First-principles data

According to CHGNet 0.3.0 (machine-learned potential), the (010) surface of Na2UO3 in C2/m (15.3 Å film) has a surface energy per unit area of 0.8 J/m².
According to PBEsol, the (100) surface of Cu2Zn3 in Fdd2 (8.7 Å film) has a surface energy per unit area of 1.1 J/m².
At the r2SCAN level, Nb$_{10}$Ge$_7$(10-10) in #162 (film thickness 13.4 Å) shows an electron work function of 4.6 eV.
According to HISS, Ag$_8$In$_3$(110) in #12 (film thickness 7.4 Å) has an electron work function of 4.3 eV.
At the PET-OMat-S (machine-learned potential) level, Ta$_2$NbMo$_8$ in #12 shows a Hill shear modulus of 90.84 GPa, a Young's modulus (Voigt–Reuss–Hill average) of 241.2 GPa, a Hill-averaged Poisson ratio of 0.328, a speed of sound (longitudinal, polycrystalline) of 5.612 km/s, a polycrystalline shear wave velocity of 2.840 km/s and a θ$_D$^el of 373.2 K.
At the r2SCAN level, Ca$_4$PdN$_2$ in #63 (remark: doubtful) shows a computed widest gap in the density of states around E$_F$ of 0.829 eV and a computed electronic gap between occupied and empty levels of 0.829 eV.
According to PBEsol, Ta$_{\mathrm{Sc}}$ (10-fold site) in Sc$_3$FeSi$_3$ in #12 (sublattice concentration 1/18) has a substitution energy of 0.7 eV.
According to r2SCAN, Mg$_2$Rh in #189 has a density of states within about 0.4 eV of the Fermi energy of 0.322 states/eV per atom.
According to PBEsol, a neutral As vacancy (next to 4 Al) in InAl5As6 in C2 (48-atom cell, from the pure elements) has a ΔE$_f$ of 3.9 eV.
According to PBEsol, TiTa$_2$Ge$_2$ in #127 has an average volume per atom of 16 A^3/atom.
At the PBEsol level, Ti substituting for Fe in FeSn2 in I4/mcm (25% Ti) (remark: not the ground state) shows a lattice constant a of 6.558 Å, a unit cell dimension c of 5.282 Å, an average distance from the impurity site to the 10 nearest atoms of 2.805 Å and a volume change per atom of 4.472 %.
At the LAK level, Y$_2$NiPdSi in #8 shows a density of states within about 0.4 eV of the Fermi energy of 0.600 states/eV per atom.
At the HSE06 level, Ir2Rh in P-3m1 shows a computed bandgap energy of 0.0 eV.
According to HSE06, La4PSbAs2 in Cmmm (remark: doubtful: it includes the strain energy of another functional's geometry) has a formation energy of -1.7 eV per atom.
According to optB88-vdW, a (110)-oriented slab of La$_2$AgCu (thickness t ≈ 8 Å) has a computed bandgap energy of 0.0 eV.
At the HSE06 level, neutral V$_{\mathrm{Sc}}$ in ScPt$_7$ in #225 (32-atom supercell, Pt-rich conditions) (remark: doubtful: it includes the strain energy of another functional's geometry) shows a ΔE$_f$ of -0.2 eV.
At the BEEF-vdW level, neutral V$_{\mathrm{Si}}$ (site 2 of 2) in Mg$_3$Y$_2$Si$_3$N$_8$ in #6 (simulation box of 32 atoms) shows a total magnetic moment per cell of 4 μ_B and a maximum local spin moment of 0.504 μ_B.
At the optB88-vdW level, CaHf$_5$Al$_2$N$_2$ in #1 (short dopant–dopant distance) (remark: doubtful: it includes the strain energy of another functional's geometry) shows a pair interaction energy (negative = attractive) of -0.106 eV.
At the r2SCAN level, Zr$_3$C$_2$Si in #194 shows a lattice constant a of 3.343 Å and a unit cell dimension c of 18.87 Å.
At the PBEsol level, Si$_{\mathrm{Bi}}$ (next to 6 Cu) in AuCu$_5$Sn$_4$Bi$_2$ in #156 (sublattice concentration 1/6) shows a substitution energy of 0.2 eV.
At the r2SCAN level, the (010) surface of La3Ni4Si2 in C2/m (4.0 Å film) shows a mean nearest-neighbour distance of 2.393 Å, a distance between the top and bottom atomic planes of the slab of 2.820 Å and a minimum interatomic distance of 2.289 Å.
According to HSE03, Co$_2$PtNi$_2$(110) in #139 (film thickness 5.5 Å) (remark: doubtful: the run may have ended in a false, metastable or unconverged electronic or spin state) has a magnetic moment per atom of 1.3 Bohr magnetons per atom.
According to MACE-MPA-0 (machine-learned potential), CsRbHg3Sn2S8 in P1 (remark: doubtful: it relaxed to a cell whose proportions differ from the given one's by over 8%) has an average volume per atom of 33 A^3/atom.
At the PBEsol level, CoCu(11-20) in #166 (film thickness 3.7 Å) shows a density of states within about 0.2 eV of the Fermi energy of 0.767 states/eV per atom and a maximum local spin moment of 1.889 μ_B.
According to WC, Au substituting for Sn in Sn2TiO4 in P42/mbc (1 in 8) has a computed widest gap in the density of states around E$_F$ of 0.951 eV and a computed electronic gap between occupied and empty levels of 0.000 eV. Experiment gives undoped Sn2TiO4 (P42/mbc) a band gap of 1.5 eV (powder, surface photovoltage spectroscopy).
At the r2SCAN level, Bi$_{\mathrm{Re}}$ (site 1 of 2) in MoReS$_2$Te$_2$ in #156 (sublattice concentration 1/6) shows a density of states within about 0.4 eV of the Fermi energy of 0.393 states/eV per atom.
According to PBEsol+DMFT, CrSb$_3$S$_8$ in #166 has a largest persistent d-electron local moment in the paramagnet of 2.347 μ_B and a maximum equal-time d-shell moment of 2.820 μ_B.
According to r2SCAN, a neutral Al-on-Zn antisite (next to 3 Al and 6 Mg) in MgZnAl in P31m (27-atom cell) has a density of states within about 0.4 eV of the Fermi energy of 0.300 states/eV per atom.
According to PBEsol, Ag$_{\mathrm{Ti}}$ in Ti$_2$WRu$_6$Al$_3$ in #164 (sublattice concentration 1/6) has a substitution energy of 3.3 eV.
At the HSE06 level, TiRh$_2$ in #62 shows a density of states within about 0.4 eV of the Fermi energy of 0.409 states/eV per atom.
At the HSE06 level, a (110)-oriented slab of ordered W$_{0.5}$Mo$_{0.5}$Pt$_2$ (thickness t ≈ 8 Å) shows a density of states within about 0.2 eV of the Fermi energy of 0.601 states/eV per atom.
At the PBEsol level, Na$_2$AgAuTe$_2$(11-20) in #187 (film thickness 4.7 Å) shows a conduction band minimum below the vacuum level of 3.0 eV.